Computed values

According to hybrid DFT (HSE06), cubic PdCuZn₂ [Fm3̄m] has a theoretical energy gap of 0.00 eV. According to HSE12, RbNa2Sc3Te6 [Cm] has a frequency of the lowest Γ-point optical mode (negative values denote imaginary frequencies) of 65.28 cm^-1. At the DFT (r2SCAN) level, cubic CoGaSn [F4̄3m] (remark: without LO-TO splitting) shows a highest phonon wavenumber at q = 0 (without LO–TO splitting) of 209 cm^-1. According to optPBE-vdW, orthorhombic Fe₃CoNi₂ [Pmmm] has a net magnetization of 1.75 μB/atom. At the vdW-DF3-opt1 level, hexagonal Ti₂PtPdGa₂ [P6̄m2] shows a theoretical energy gap of 0.00 eV. At the B3LYP level, trigonal tin monosulfide [P3m1] ((0001) in-plane biaxial strain of +1.5%) shows a theoretical direct gap Eg,dir of 2.152 eV. Measurements on unstrained SnS (orthorhombic layered Pmcn, Pnma) find a smallest direct gap of 1.29 eV (300 K, polarised photoluminescence). According to DFT (PBEsol), tetragonal ordered Li₀.₅Na₀.₅GaS₂ [I4̄] has a static εr of 8.0. At the PET-OMat-S (machine-learned potential) level, rhombohedral CaLa₂Ir [R3m] shows a frequency of the lowest Γ-point optical mode (negative values denote imaginary frequencies) of 54.55 cm^-1. According to r2SCAN+rVV10, trigonal Ti₂V₃S₄Se₆ [P3m1] (remark: without LO-TO splitting) has a highest phonon wavenumber at q = 0 (without LO–TO splitting) of 398 cm^-1. At the MACE-MPA-0 (machine-learned potential) level, monoclinic calcium metaantimonate [C2/m] shows a volume of 14.5 Å³ per atom. Measurements on CaSb2O6 (P-31m) find a volume of 13.27 Å³/atom (294 K, diffraction). According to LDA (VWN), rhombohedral erbium aluminate [R3̄c] has a maximum atom-resolved spin moment of 2.830 μ_B. According to M06-SX, ScAlN2 [P4mm] has a theoretical energy gap of 1.67 eV. At the DFT (PBEsol) level, rhombohedral MoCu₄ [R3̄m] shows a volume of 12.4 Å³ per atom. According to DFT (r2SCAN), NaCl-type indium monoselenide has an a-axis length of 5.863 angstrom, a ρ_calc of 6.387 g/cm^3 and a mean nearest-neighbor separation of 2.932 angstrom. Experimentally, InSe (phase not stated) has a density of 5.55 g/cm³. According to DFT (r2SCAN), cubic MnRhPtIn [F4̄3m] has a volume of 15.8 Å³ per atom. At the evGW@r2SCAN level, luzonite-type In₀.₂₅Ga₀.₇₅P shows a theoretical energy gap of 2.24 eV. At the DFT (PBEsol) level, orthorhombic SrLaPt₂Ge₆ [Amm2] (remark: without LO-TO splitting) shows a highest phonon wavenumber at q = 0 (without LO–TO splitting) of 255 cm^-1. At the DFT (PBEsol) level, tetragonal ZrGaZn₂ [I4/mmm] shows a frequency of the lowest Γ-point optical mode (negative values denote imaginary frequencies) of 54.20 cm^-1. According to DFT (r2SCAN), orthorhombic ordered Zn₀.₅Hg₀.₅S [Pmn2₁] ((001) in-plane biaxial strain of +0.75%) has a volume of 23.5 Å³ per atom. At the DFT (PBEsol) level, trigonal ordered Ga₀.₅Al₁.₅NP [P3m1] ((0001) in-plane biaxial strain of +1.5%) shows a frequency of the lowest Γ-point optical mode (negative values denote imaginary frequencies) of 76.01 cm^-1. At the DFT (PBEsol) level, monoclinic Cs₂Rb₂TlBr₅ [C2] (remark: doubtful) shows a conduction-band effective mass of 0.66 mₑ. According to DFT (r2SCAN), NiPt2Cu [Pmmm] has a frequency of the lowest Γ-point optical mode (negative values denote imaginary frequencies) of -76.76 cm^-1. At the HISS+SOC level, tetragonal ZnInAlTe₄ [I4̄] (remark: doubtful) shows a conduction-band effective mass of 0.31 mₑ. According to LC-ωPBE, CaYAsS [R3m] has a theoretical direct gap Eg,dir of 6.267 eV. At the RPA@r2SCAN level, cubic MgRuPdIn [F4̄3m] shows a formation energy per atom of -0.37 eV/atom. According to HISS, tetragonal BaMg₃La₂ [P4/mmm] (ε_[110] = -4.5%, uniaxial) (remark: without LO-TO splitting) has a highest phonon wavenumber at q = 0 (without LO–TO splitting) of 219 cm^-1. At the DFT (r2SCAN) level, tetragonal MoAgNi₂ [I4̄m2] shows a mean density of states in a window of roughly ±0.2 eV centred on EF of 0.913 states/eV per atom, a mean Fermi velocity ⟨vF⟩ of 2.503 10⁵ m/s, an orientationally averaged unscreened plasma frequency of 3.682 eV, an ab-plane unscreened plasma frequency of 4.290 eV, a Drude plasma energy ħω_p along the c axis of 1.968 eV and a product of resistivity and electron mean free path, averaged over directions of 12.21 10⁻¹⁶ Ω m². At the DFT (PBEsol) level, BeZnPbTe3 [Cc] shows a conduction-band effective mass of 0.35 mₑ. At the DFT-LDA level, tetragonal In₄Sb₃Se [I4̄2m] shows a mean density of states in a window of roughly ±0.4 eV centred on EF of 0.291 states/eV per atom. At the DFT-LDA level, 2H-silicon (+3% biaxial strain in (101̄0), no Poisson relaxation) shows a strain energy of 24.91 meV per atom and an average in-plane stress (tensile positive) of 6.256 GPa. At the DFT (r2SCAN) level, monoclinic ordered In₀.₇₅Al₀.₂₅P₀.₇₅Sb₀.₂₅ [Cm] (cell parameters taken from Ga₃AlP₃Sb) shows a frequency of the lowest Γ-point optical mode (negative values denote imaginary frequencies) of -28.41 cm^-1. At the hybrid DFT (HSE06) level, cubic Y₂ZnIn [Fm3̄m] shows a volume of 24.9 Å³ per atom.